Computed values

We ran HSE06+D3 on Hf4SnS7Se3 (P3m1, No. 156) and found that its a-axis length is 3.663 Å, its unit-cell edge length c is 30.68 Å, its volumetric mass density is 6.027 g/cc, its avg. NN distance rNN is 2.565 Å, its d_min(Se–first shell) is 2.655 Å and its longest Se bond length in the first coordination shell is 2.655 Å.
When CsNaPo (P4/nmm, No. 129) is calculated with hybrid DFT (HSE06), the a-axis length is 5.459 Å, the unit-cell edge length c is 8.782 Å, the volumetric mass density is 4.631 g/cc and the avg. NN distance rNN is 3.509 Å.
We ran r²SCAN+D3(BJ) on PS (C2/c, No. 15) (under 3 GPa) and found that its a-axis length is 9.231 Å, its unit cell dimension b is 8.612 Å, its unit-cell edge length c is 8.259 Å, its volumetric mass density is 2.625 g/cc, its avg. NN distance rNN is 2.096 Å and its mean distance between the phosphorus site and the 2 closest atoms is 2.101 Å. Experiment gives PS (α, C2/c) at ambient pressure a density of 2.26 g/cm³.
When Zr5NbC5 (C2/m, No. 12) (+1.5% strain applied along the [001] axis) is calculated with DFT (r2SCAN), the a-axis length is 10.39 Å, the unit cell dimension b is 4.651 Å, the unit-cell edge length c is 6.707 Å, the volumetric mass density is 6.591 g/cc, the avg. NN distance rNN is 2.285 Å and the d_min(C–first shell) is 2.254 Å.
We ran DFT (r2SCAN) on MgHfPd2 (Fm-3m, No. 225) and found that its a-axis length is 6.477 Å, its volumetric mass density is 10.16 g/cc and its avg. NN distance rNN is 2.805 Å.
When Sc2Te3 (Fddd) is calculated with DFT (PBEsol), the a-axis length is 8.143 Å, the unit cell dimension b is 11.53 Å, the unit-cell edge length c is 24.36 Å, the volumetric mass density is 5.493 g/cc and the avg. NN distance rNN is 2.886 Å. Experimentally, it has a = 8.222, b = 11.629, c = 24.608 Å (298 K, diffraction, on the paper's own axes). Experimentally, Sc2Te3 (phase not stated) has a density of 5.29 g/cm³.
We ran DFT (r2SCAN) on MoAu5 (P-62m, No. 189) ((0001) biaxial strain, ε = +1%) and found that its a-axis length is 4.998 Å, its unit-cell edge length c is 4.822 Å, its volumetric mass density is 17.21 g/cc, its avg. NN distance rNN is 2.832 Å, its d_min(Au–first shell) is 2.779 Å and its longest Au bond length in the first coordination shell is 2.949 Å.
When AlWTiHf2N5 (Imm2, No. 44) (-1% strain applied along the [010] axis) is calculated with DFT (r2SCAN), the a-axis length is 3.035 Å, the unit cell dimension b is 4.318 Å, the unit-cell edge length c is 15.57 Å, the volumetric mass density is 11.16 g/cc, the avg. NN distance rNN is 2.117 Å and the d_min(Hf–first shell) is 2.153 Å.